Simulation summary

r2SCAN gives layered hexagonal ZnO, held flat (clamped to the wurtzite phase's (0001) plane at -2% biaxial strain) (remark: not checked against measurements) a cell parameter a of 3.171 Å and a unit-cell parameter c of 5.063 Å.

PBEsol gives D022 TaNi3 in I4/mmm a unit-cell edge length a of 3.589 Å and a c-axis length of 7.392 Å. When it is measured, a = 3.627, c = 7.455 Å (diffraction).

PBEsol predicts that wurtzite AlN with B on 25% of the cation sites, with the dopants confined to every second basal plane (stress-free, Al36B12N48 cell) (remark: not checked against measurements) has a cell parameter a of 3.013 Å and a unit-cell parameter c of 4.771 Å.

LDA predicts that wurtzite AlN with O on 6.25% of the anion sites and compensating vacancies on 2.08% of the cation sites (stress-free, Al47N45O3 cell) (remark: not checked against measurements) has a cell parameter a of 3.089 Å and a unit-cell parameter c of 4.934 Å.

RPBE gives SrBi3 in Pm-3m (remark: without dispersion, so weakly bound layers or chains may lie too far apart) a unit-cell edge length a of 5.139 Å. In the lab, SrBi3 (Pm-3m) shows a = 5.042 Å (L1_2).

r2SCAN gives wz-GaN with a cation-site In concentration of 4.17% (stress-free, one quasi-random Ga46In2N48 cell) (remark: not checked against measurements) a cell parameter a of 3.199 Å and a unit-cell parameter c of 5.207 Å.

r2SCAN predicts that Au2La in P6/mmm, no. 191 (remark: the lattice has imaginary phonons at 295 K in one or more functionals) has a unit-cell edge length a of 4.758 Å and a c-axis length of 3.718 Å.

RPBE predicts that Ni4YSi in Cmmm, no. 65 (with the a axis shorter than b) has a unit-cell edge length a of 5.1278 Å, a lattice constant b of 8.2578 Å and a c-axis length of 3.9805 Å.

r2SCAN+rVV10 gives wurtzite AlN with Sc on 41.7% of the cation sites ((0001) film at -3% biaxial strain, one quasi-random Al28Sc20N48 cell) (remark: not checked against measurements) a cell parameter a of 3.209 Å and a unit-cell parameter c of 5.184 Å.

PBEsol predicts that ZrO2:Sr (Pca2₁, 3.12% cation-site substitution, 1.56% of O sites vacant for charge balance) ((111) film at -3% biaxial strain, one quasi-random Zr31SrO63 cell) (remark: not checked against measurements) has a cell parameter a of 5.201 Å, a b of 5.006 Å and a unit-cell parameter c of 5.047 Å.

r2SCAN gives potassium hexaboride in Pm-3m, no. 221 a unit-cell edge length a of 4.211 Å. In experiments on it, a = 4.232 Å (CaB6 type, 300 K, X-ray diffraction).

r2SCAN gives Mg-Ta codoped zincblende AlN with 4.17% and 2.08% of the cations replaced, respectively (stress-free, one quasi-random Al45Mg2TaN48 cell) (remark: not checked against measurements) a cell parameter a of 4.394 Å.

PBEsol predicts that wz-Al0.75Sc0.25N:Ca,Hf with 2.08% Ca and 2.08% Hf as percentages of all cation sites (stress-free, one quasi-random Al34Sc12HfCaN48 cell) (remark: not checked against measurements) has a cell parameter a of 3.249 Å and a unit-cell parameter c of 5.010 Å.

RPBE gives AuGa2 in Fm-3m a unit-cell edge length a of 6.282 Å. Measurements on it find a = 6.07 Å (fluorite type (C1)).

r2SCAN+rVV10 gives ZrO2:Mg (Pca2₁, 3.12% cation-site substitution, 1.56% of O sites vacant for charge balance) ((001) film at -2% biaxial strain, one quasi-random Zr31MgO63 cell) (remark: not checked against measurements) a cell parameter a of 5.156 Å, a b of 4.957 Å and a unit-cell parameter c of 5.162 Å.

r2SCAN+rVV10 predicts that rock salt Al0.67Sc0.33N with Lu on 12.5% of the cation sites (stress-free, one quasi-random Al26Sc16Lu6N48 cell) (remark: not checked against measurements) has a cell parameter a of 4.315 Å.

PBEsol predicts that perovskite SrTiO3 with 1 La for Sr and 1 Al for Ti in 4 formula units (lowest arrangement found, (110) film at -2% biaxial strain, space group Pm, pseudocubic axes a ≤ b) (remark: not checked against measurements; for one orientation of the dopants; its symmetry isn't settled) has a lattice parameter along the a axis of 3.853 Å, a lattice constant b of 3.853 Å, a c-axis length of 3.783 Å, a V/f.u. of 56.11 Å3, an average bond angle at the anions bridging octahedra of 167.8 deg and a maximum deviation of the cell angles from 90° of 2.1 deg.

LDA gives ZrO2:Er (Pca2₁, 12.5% cation-site substitution, 3.12% of O sites vacant for charge balance) (stress-free, one quasi-random Zr28Er4O62 cell) (remark: not checked against measurements; a more distorted form of the stress-free polar phase is lower) a cell parameter a of 5.220 Å, a b of 5.051 Å and a unit-cell parameter c of 5.096 Å.

LDA gives Hf0.75Zr0.25O2:Sc (Pca2₁, 6.25% cation-site substitution, 1.56% of O sites vacant for charge balance) (stress-free, one quasi-random Hf23Zr7Sc2O63 cell) (remark: not checked against measurements) a cell parameter a of 5.180 Å, a b of 4.986 Å and a unit-cell parameter c of 5.016 Å.

PBEsol predicts that Pca2_1 ZrO2:Nb with 12.5% Nb and 3.12% charge-compensating vacancies, both on the cation sublattice (stress-free, one quasi-random Zr27Nb4O64 cell) (remark: not checked against measurements) has a cell parameter a of 5.248 Å, a b of 5.024 Å and a unit-cell parameter c of 5.059 Å.

r2SCAN+rVV10 gives HfO2 in the polar orthorhombic Pca2_1 phase ((111) film at +2% biaxial strain) (remark: not checked against measurements) a cell parameter a of 5.281 Å, a b of 5.060 Å and a unit-cell parameter c of 5.076 Å.

PBEsol gives rutile TiO2 with 1 Pb_Ti and 1 V_O per 12-f.u. cell (lowest arrangement found, stress-free, space group Pm, the ideal rutile cell's axes a ≤ b) (remark: not checked against measurements; the rutile cell is partly reconstructed; the rutile cell can't hold a distortion that may lower it) a lattice parameter along the a axis of 4.655 Å, a lattice constant b of 4.655 Å, a c-axis length of 2.949 Å, a V/f.u. of 31.93 Å3 and a maximum deviation of the cell angles from 90° of 1.9 deg.

r2SCAN predicts that SnNi3 in Pmmn, no. 59 (axes a < c < b) has a unit-cell edge length a of 4.224 Å, a lattice constant b of 5.279 Å and a c-axis length of 4.495 Å.

r2SCAN+rVV10 gives rock-salt GaN doped with 4.17 at.% Sc (cation basis) (stress-free, one quasi-random Ga46Sc2N48 cell) a cell parameter a of 4.223 Å.